{"compound": "NdRbS2", "space_group": "#166", "method": "r2SCAN+rVV10", "remark": "4f levels left out", "∂E_g/∂p [meV/GPa]": -41.9, "theoretical ∂E_g/∂(ln V) [eV]": 1.88, "theoretical a_V (lowest direct gap) [eV]": 2.23, "modulus of hydrostatic compression [GPa]": 44.9}
{"compound": "AgC2Li", "space_group": "#187", "method": "r²SCAN", "∂E_g/∂p [meV/GPa]": -148, "theoretical ∂E_g/∂(ln V) [eV]": 4.07, "modulus of hydrostatic compression [GPa]": 27.5}
{"compound": "TlHPO3", "space_group": "P21/c", "method": "r²SCAN", "∂E_g/∂p [meV/GPa]": -64.2, "theoretical ∂E_g/∂(ln V) [eV]": 1.26, "theoretical a_V (lowest direct gap) [eV]": 1.08, "modulus of hydrostatic compression [GPa]": 19.6}
{"compound": "hexagonal Gd2O2S", "method": "r²SCAN", "∂E_g/∂p [meV/GPa]": 24.1, "theoretical ∂E_g/∂(ln V) [eV]": -2.91, "theoretical a_V (lowest direct gap) [eV]": -3.15, "logarithmic derivative of the magnetic moment with respect to volume": 0.02, "modulus of hydrostatic compression [GPa]": 121}
{"compound": "BaO3Sn", "space_group": "#62", "method": "r²SCAN", "∂E_g/∂p [meV/GPa]": 23.0, "theoretical ∂E_g/∂(ln V) [eV]": -1.31, "theoretical a_V (lowest direct gap) [eV]": -1.54, "modulus of hydrostatic compression [GPa]": 56.7, "experiment": "BaO3Sn (cubic perovskite, Pm-3m): bulk modulus = 176 GPa (powder, 300 K, high-pressure synchrotron x-ray diffraction)"}
{"compound": "Ge7Si9", "space_group": "P1", "method": "r²SCAN", "∂E_g/∂p [meV/GPa]": -17.2, "theoretical ∂E_g/∂(ln V) [eV]": 1.48, "theoretical a_V (lowest direct gap) [eV]": 1.58, "modulus of hydrostatic compression [GPa]": 86.1}
{"compound": "C12H17NOZn", "space_group": "#2", "method": "r2SCAN+rVV10", "∂E_g/∂p [meV/GPa]": -39.5, "theoretical ∂E_g/∂(ln V) [eV]": 0.43, "theoretical a_V (lowest direct gap) [eV]": 0.63, "modulus of hydrostatic compression [GPa]": 10.8}
{"compound": "ZnZrO3", "space_group": "R-3c", "method": "r²SCAN", "∂E_g/∂p [meV/GPa]": 17.1, "theoretical ∂E_g/∂(ln V) [eV]": -3.20, "modulus of hydrostatic compression [GPa]": 187}
{"compound": "MnO4S", "space_group": "#62", "method": "r2SCAN+U", "∂E_g/∂p [meV/GPa]": 16.1, "theoretical ∂E_g/∂(ln V) [eV]": -1.08, "theoretical a_V (lowest direct gap) [eV]": -1.05, "logarithmic derivative of the magnetic moment with respect to volume": 0.06, "modulus of hydrostatic compression [GPa]": 66.8}
{"compound": "Mg2Ni3O8", "space_group": "C2/m", "method": "r2SCAN+U", "∂E_g/∂p [meV/GPa]": 0.4, "theoretical ∂E_g/∂(ln V) [eV]": -0.06, "theoretical a_V (lowest direct gap) [eV]": -0.05, "modulus of hydrostatic compression [GPa]": 156}
{"compound": "AlF7MgNa2", "space_group": "#74", "method": "r²SCAN", "∂E_g/∂p [meV/GPa]": 84.6, "theoretical ∂E_g/∂(ln V) [eV]": -6.03, "theoretical a_V (lowest direct gap) [eV]": -6.68, "modulus of hydrostatic compression [GPa]": 71.2}
{"compound": "Ca2MoO4", "space_group": "#61", "method": "r2SCAN+U", "∂E_g/∂p [meV/GPa]": -6.3, "theoretical ∂E_g/∂(ln V) [eV]": 0.90, "theoretical a_V (lowest direct gap) [eV]": 0.69, "logarithmic derivative of the magnetic moment with respect to volume": 0.33, "modulus of hydrostatic compression [GPa]": 142}
{"compound": "Nb2Se9", "space_group": "#2", "method": "r2SCAN+rVV10", "∂E_g/∂p [meV/GPa]": -128, "theoretical ∂E_g/∂(ln V) [eV]": 2.30, "theoretical a_V (lowest direct gap) [eV]": 2.26, "modulus of hydrostatic compression [GPa]": 18.0}
{"compound": "K3O14V5", "space_group": "#157", "method": "r²SCAN", "∂E_g/∂p [meV/GPa]": 11.4, "theoretical ∂E_g/∂(ln V) [eV]": -0.31, "theoretical a_V (lowest direct gap) [eV]": -0.25, "modulus of hydrostatic compression [GPa]": 26.7}
{"compound": "Ca2FeSbO6", "space_group": "P21/c", "method": "r2SCAN+U", "∂E_g/∂p [meV/GPa]": 5.0, "theoretical ∂E_g/∂(ln V) [eV]": -0.85, "theoretical a_V (lowest direct gap) [eV]": -0.85, "logarithmic derivative of the magnetic moment with respect to volume": 0.01, "modulus of hydrostatic compression [GPa]": 170}
{"compound": "Fe4Mn3O24V6", "space_group": "#2", "method": "r2SCAN+U", "∂E_g/∂p [meV/GPa]": -16.0, "theoretical ∂E_g/∂(ln V) [eV]": 1.56, "theoretical a_V (lowest direct gap) [eV]": 1.56, "logarithmic derivative of the magnetic moment with respect to volume": 0.09, "modulus of hydrostatic compression [GPa]": 97.5}
{"compound": "KLiTe", "space_group": "#129", "method": "r2SCAN+rVV10", "∂E_g/∂p [meV/GPa]": 184, "theoretical ∂E_g/∂(ln V) [eV]": -4.12, "theoretical a_V (lowest direct gap) [eV]": -4.12, "modulus of hydrostatic compression [GPa]": 22.4}
{"compound": "Ge2O7Yb2 pyrochlore", "method": "r²SCAN", "∂E_g/∂p [meV/GPa]": 2.7, "theoretical ∂E_g/∂(ln V) [eV]": -0.61, "theoretical a_V (lowest direct gap) [eV]": -0.61, "logarithmic derivative of the magnetic moment with respect to volume": 0.03, "modulus of hydrostatic compression [GPa]": 221}
{"compound": "KNa2NiO2", "space_group": "#14", "method": "r²SCAN", "∂E_g/∂p [meV/GPa]": -0.6, "theoretical ∂E_g/∂(ln V) [eV]": 0.02, "theoretical a_V (lowest direct gap) [eV]": 0.13, "logarithmic derivative of the magnetic moment with respect to volume": 0.16, "modulus of hydrostatic compression [GPa]": 40.0}
{"compound": "Ba2ZnB2S6", "space_group": "C2/m", "method": "r²SCAN", "∂E_g/∂p [meV/GPa]": -28.6, "theoretical ∂E_g/∂(ln V) [eV]": 1.06, "theoretical a_V (lowest direct gap) [eV]": 0.80, "modulus of hydrostatic compression [GPa]": 37.0}
{"compound": "O8Pa2Te", "space_group": "#12", "method": "r²SCAN", "∂E_g/∂p [meV/GPa]": 13.8, "theoretical ∂E_g/∂(ln V) [eV]": -2.06, "modulus of hydrostatic compression [GPa]": 150}
{"compound": "CeCr4Mn3O12", "space_group": "#204", "method": "r2SCAN+U", "∂E_g/∂p [meV/GPa]": 8.9, "theoretical ∂E_g/∂(ln V) [eV]": -1.96, "logarithmic derivative of the magnetic moment with respect to volume": 0.20, "modulus of hydrostatic compression [GPa]": 219}
{"compound": "AlBS4Zn", "space_group": "#82", "method": "r²SCAN", "∂E_g/∂p [meV/GPa]": -22.7, "theoretical ∂E_g/∂(ln V) [eV]": 1.55, "theoretical a_V (lowest direct gap) [eV]": 1.86, "modulus of hydrostatic compression [GPa]": 68.2}
{"compound": "AlH5Sr", "space_group": "#57", "method": "r²SCAN", "∂E_g/∂p [meV/GPa]": 12.0, "theoretical ∂E_g/∂(ln V) [eV]": -0.53, "theoretical a_V (lowest direct gap) [eV]": -1.39, "modulus of hydrostatic compression [GPa]": 44.4}